DFT (LDA) predicts that NiPt [R-3m] (on the lattice of NiCu) has a density of electronic states g(E) within roughly 0.2 eV on either side of the Fermi level of 1.499 states/eV per atom, a Fermi velocity averaged over the Fermi surface of 3.568 10⁵ m/s, a spin polarization near E_F of -24.17 % and a largest atomic spin magnetic moment of 0.338 μ_B. In experiments on unstrained Ni0.5Pt0.5 (alloy, Fm-3m), the ordered moment is 0.28 μB (for Ni, magnetic diffuse neutron scattering).
rev-vdW-DF2 gives PbSi3C3Sn [P3m1] (+1.6% biaxial strain in the (0001) plane) (remark: doubtful: the k-mesh, or the interpolation on it, may be too coarse) a density of electronic states g(E) within roughly 0.2 eV on either side of the Fermi level of 0.248 states/eV per atom.
DFT-r2SCAN predicts that ordered W0.25Mo0.75N [P2/m] (uniaxially strained by +3% along [010], zero transverse strain) has a density of electronic states g(E) within roughly 0.2 eV on either side of the Fermi level of 0.427 states/eV per atom.
PW91 predicts that ordered Hf0.5Zr0.5Ni3 [P-6m2] has a density of electronic states g(E) within roughly 0.2 eV on either side of the Fermi level of 0.258 states/eV per atom.
DFT (LDA) gives Th2Ag [I4/mcm] (keeping the Th2Cu lattice) a density of electronic states g(E) within roughly 0.2 eV on either side of the Fermi level of 1.131 states/eV per atom.
DFT-PBEsol gives ordered Hf0.5Ti0.5C [C2/m] (biaxially strained by +3.6% in the (100) plane) a density of electronic states g(E) within roughly 0.2 eV on either side of the Fermi level of 0.155 states/eV per atom, an E_strained − E_unstrained of 44.02 meV per atom and an avg. in-plane stress (+ = tension) of 16.84 GPa.
rSCAN gives Si5C2Ge2Sn [R3m] a density of electronic states g(E) within roughly 0.2 eV on either side of the Fermi level of 0.207 states/eV per atom.
DFT (LDA) predicts that SnHfS4 [Cmmm] has a density of electronic states g(E) within roughly 0.2 eV on either side of the Fermi level of 0.103 states/eV per atom.
DFT-PBE predicts that AuZn [Pm-3m] (keeping the AuCd lattice) has a density of electronic states g(E) within roughly 0.2 eV on either side of the Fermi level of 0.274 states/eV per atom and a Fermi velocity averaged over the Fermi surface of 14.34 10⁵ m/s.
DFT-PBEsol gives ScCu2 [I4/mmm] a density of electronic states g(E) within roughly 0.2 eV on either side of the Fermi level of 0.378 states/eV per atom and a Fermi velocity averaged over the Fermi surface of 5.069 10⁵ m/s.
SCAN gives CoFe [Cmmm] (+1% uniaxial strain along [001]) a density of electronic states g(E) within roughly 0.2 eV on either side of the Fermi level of 0.482 states/eV per atom, a Fermi velocity averaged over the Fermi surface of 5.720 10⁵ m/s, a spin polarization near E_F of -43.61 %, a largest atomic spin magnetic moment of 2.784 μ_B, an E_strained − E_unstrained of 0.718 meV per atom and an axial stress under uniaxial loading (tensile positive) of 3.124 GPa. Experimentally, unstrained CoFe (Pm-3m) has an ordered moment of 2.9 μB (for Fe, ordered alloy, neutron diffraction and magnetometer).
DFT-r2SCAN predicts that half-Heusler LuPtBi has a density of electronic states g(E) within roughly 0.2 eV on either side of the Fermi level of 0.047 states/eV per atom.
DFT-PBEsol predicts that SnCSi6 [R3m] has a density of electronic states g(E) within roughly 0.2 eV on either side of the Fermi level of 0.112 states/eV per atom.
WC gives Ta2S5 [Cmmm] a density of electronic states g(E) within roughly 0.2 eV on either side of the Fermi level of 0.564 states/eV per atom.
DFT-PBE gives CoPdSi2 [Pmc21] a density of electronic states g(E) within roughly 0.2 eV on either side of the Fermi level of 0.313 states/eV per atom.
DFT-PBEsol predicts that ordered Si0.5Sn0.5 [Cm] (biaxially strained by +1% in the (100) plane) has a density of electronic states g(E) within roughly 0.2 eV on either side of the Fermi level of 0.064 states/eV per atom, an E_strained − E_unstrained of 2.060 meV per atom and an avg. in-plane stress (+ = tension) of 1.261 GPa.
WC gives GePb3C6 [Cm] a density of electronic states g(E) within roughly 0.2 eV on either side of the Fermi level of 0.279 states/eV per atom.
RPBE gives Ti3V2CN4 [R3m] (under 12 GPa) a density of electronic states g(E) within roughly 0.2 eV on either side of the Fermi level of 0.468 states/eV per atom.
WC gives rock-salt scandium mononitride a density of electronic states g(E) within roughly 0.2 eV on either side of the Fermi level of 0.028 states/eV per atom, a shear modulus (VRH average) of 166.8 GPa, an E_VRH of 397.1 GPa, an elastic tensor component C11 of 428.6 GPa, an elastic tensor component C12 of 106.4 GPa and an elastic tensor component C44 of 170.7 GPa.
DFT-r2SCAN predicts that cadmium antimonide (CdSb) [P4/mmm] (keeping the InSb lattice) has a density of electronic states g(E) within roughly 0.2 eV on either side of the Fermi level of 0.478 states/eV per atom.
rSCAN predicts that FeCrSi2 [P21] (+3% uniaxial strain along [100]) has a density of electronic states g(E) within roughly 0.2 eV on either side of the Fermi level of 0.597 states/eV per atom, a spin polarization near E_F of -49.40 % and a largest atomic spin magnetic moment of 1.096 μ_B.
DFT-PBEsol gives cadmium tin phosphide (CdSnP2) [R3m] a density of electronic states g(E) within roughly 0.2 eV on either side of the Fermi level of 0.138 states/eV per atom.
DFT-PBE gives Pt2NiPdGe2Si2 [Pm] (+6.75% [100]/[001] shear strain) a density of electronic states g(E) within roughly 0.2 eV on either side of the Fermi level of 0.297 states/eV per atom.
DFT-PBE gives Mo2RuCoSi2 [Pmmm] a density of electronic states g(E) within roughly 0.2 eV on either side of the Fermi level of 0.667 states/eV per atom.